Calculated properties

PBE gives SRO (space group C2/m) (-2% biaxial strain in the (100) plane) a mean atomic volume of 13.0 Å^3/atom. In the lab, unstrained SrRuO3 (Pnma) shows a volume of 12.08 Å³/atom (diffraction).
r2SCAN gives Pb$_4$SSe$_3$ (space group P4/mmm) (remark: without LO-TO splitting) a highest-frequency Γ mode without LO–TO splitting of 175 cm-1.
rev-vdW-DF2 predicts that MoWS$_4$ (space group P$\bar{6}$m2) (+1.6% biaxial strain in the (0001) plane) has a calculated band gap E$_g$ of 0.67 eV. When unstrained MoWS4 (alloy, P63/mmc) is measured, the band gap is 1.4 eV (photoluminescence at ambient conditions).
r2SCAN gives PtNiGe (space group Amm2) a DOS within ~0.2 eV of E$_F$ of 0.259 states/eV per atom.
r2SCAN predicts that Cu$_2$PbGeS$_4$ (space group I$\bar{4}$) (-2.4% biaxial strain in the (001) plane) has a strain along the (001) plane normal of 3.245 %.
LDA predicts that Pb$_3$Ti$_2$SnO$_9$ (space group P4mm) has a m$_h$* (harmonic average over directions) of 0.581 m0.
MACE-MPA-0 (machine-learned potential) predicts that YPbPS (space group P4/mmm) (-4.5% biaxial strain in the (001) plane, other dimensions held) (remark: without LO-TO splitting) has a highest-frequency Γ mode without LO–TO splitting of 247 cm-1.
LDA predicts that face-centered cubic ruthenium has a mean atomic volume of 13.1 Å^3/atom. In the lab, Ru (P63/mmc) shows a volume of 13.55 Å³/atom (diffraction).
LDA predicts that WCo$_3$PtPd$_3$ (space group P$\bar{4}$m2) has a calculated band gap E$_g$ of 0.00 eV.
revPBE gives W$_2$Ga$_2$BC (space group Amm2) (remark: doubtful: it includes the strain energy of another functional's geometry) a heat of formation of 0.34 eV/atom.
PBEsol gives Zr$_4$Ti$_3$N$_7$ (space group C2/m) (+2% biaxial strain in the (001) plane, other dimensions held) a DOS within ~0.4 eV of E$_F$ of 0.391 states/eV per atom, a strain-induced change in total energy of 16.08 meV/atom and an average in-plane normal stress (+ tensile, − compressive) of 11.63 GPa.
PBEsol predicts that cubic barium zirconate (started as R3m) has a Hill-averaged shear modulus G$_H$ of 98.95 GPa, a Hill-averaged Young's modulus of 246.8 GPa, a single-crystal elastic constant C11 of 322.2 GPa, a single-crystal elastic constant C12 of 83.16 GPa and a single-crystal elastic constant C44 of 87.19 GPa. When it is measured, the shear modulus is 97.2 GPa (polycrystal, 96% dense, 298 K) and the Young's modulus is 240.5 GPa (polycrystal, 96% dense, 298 K).
GFN1-xTB (tight binding) predicts that In2PAs (space group P3m1) has an incompressibility of 61 GPa.
PBE+D3(BJ) predicts that WMoS$_2$Se$_2$ (space group P3m1) (-1.2% biaxial strain in the (0001) plane) has a strain-induced change in total energy of 4.418 meV/atom and an average in-plane normal stress (+ tensile, − compressive) of -3.183 GPa.
r2SCAN gives zincblende lithium fluoride (space group F$\bar{4}$3m) a theoretical density of 2.195 g/cc, a mean distance to the closest neighbouring atom of 1.854 Å, an a of 4.282 Å and a shortest interatomic distance involving Li of 1.854 Å. As measured, LiF (rock-salt, Fm-3m) has a density of 2.6 g/cm³.
PBE predicts that HgCd$_3$S$_3$Se (space group P3m1) has a mean atomic volume of 27.2 Å^3/atom.
PBE+U predicts that TiVO$_4$ (space group Pmn2$_1$) (+0.5% biaxial strain in the (001) plane) has a largest single-site spin moment (m$_{max}$) of 1.039 μB.
PBE+D3(BJ) gives WVS2Se2 (space group P3m1) (+2% biaxial strain in the (0001) plane) an a of 3.280 Å, a cell length c of 12.14 Å, a theoretical density of 6.709 g/cc, a mean distance to the closest neighbouring atom of 2.435 Å, a d$_{min}$(W–first shell) of 2.423 Å and a largest W–ligand distance in the first coordination shell of 2.544 Å.
PBE gives Al$_8$PAs$_7$ (space group Pm) (on the lattice of Ga8PAs7) a mean distance to the closest neighbouring atom of 2.462 Å and an average of the 4 shortest interatomic distances from the Al site of 2.475 Å.
SCAN predicts that W$_3$Mo$_3$B$_2$P$_2$ (space group Amm2) (+2% biaxial strain in the (001) plane, other dimensions held) has a DOS within ~0.2 eV of E$_F$ of 0.530 states/eV per atom.
PBEsol predicts that PtNi$_3$Al$_4$ (space group R3) (at 6 GPa) has an a of 6.511 Å, a cell length c of 8.023 Å, a theoretical density of 8.101 g/cc, a mean distance to the closest neighbouring atom of 2.398 Å, a d$_{min}$(Pt–first shell) of 2.463 Å and a largest Pt–ligand distance in the first coordination shell of 2.850 Å.
SevenNet-l3i5 (machine-learned potential) predicts that Mg$_2$SnPI$_3$ (space group P4/mmm) has a heat of formation of -0.59 eV/atom.
PBE gives Dy$_4$La$_3$Fe$_{16}$ (space group I$\bar{4}$2m) an a of 7.342 Å and a cell length c of 14.52 Å.
LDA predicts that IrPt2NiSi4 (space group Pm) (-1.5% biaxial strain in the (100) plane) has a DOS within ~0.2 eV of E$_F$ of 0.238 states/eV per atom, a strain-induced change in total energy of 6.948 meV/atom and an average in-plane normal stress (+ tensile, − compressive) of -5.130 GPa.